DFT results

## Rb₂SeS in P31m
r2SCAN+rVV10 results
formation energy: -1.10 eV/atom

## alpha-GeS, Ag-for-Ge substitution
the study of a defect (r2SCAN+rVV10, along one configuration coordinate) results
width of the defect's emission band at half its height, at 300 K: 0.28 eV
defect's Huang-Rhys factor: 14.8

## BeGeN2 in Pmc21, (010) surface
r2SCAN results
surface energy: 1.22 J/m2

## Cu₆ZnGe in P4/mmm
r2SCAN+rVV10 results
volume: 12.0 Å³/atom

## ScNbC2 in R-3m
r2SCAN results
volume: 11.8 Å³/atom

## Cs₂AgVS₄ in Fddd
r2SCAN+rVV10 results
volume: 30.3 Å³/atom
measured: volume 30.87 Å³/atom (diffraction)

## Cu₂TeCl₂ in R3
r2SCAN+rVV10 results
shear modulus: 12 GPa
Young's modulus: 31 GPa

## Cs₂Pb₂Te₃(211) surface in I2₁3
r2SCAN+rVV10 results
remark: may be polar
surface energy: 0.25 J/m2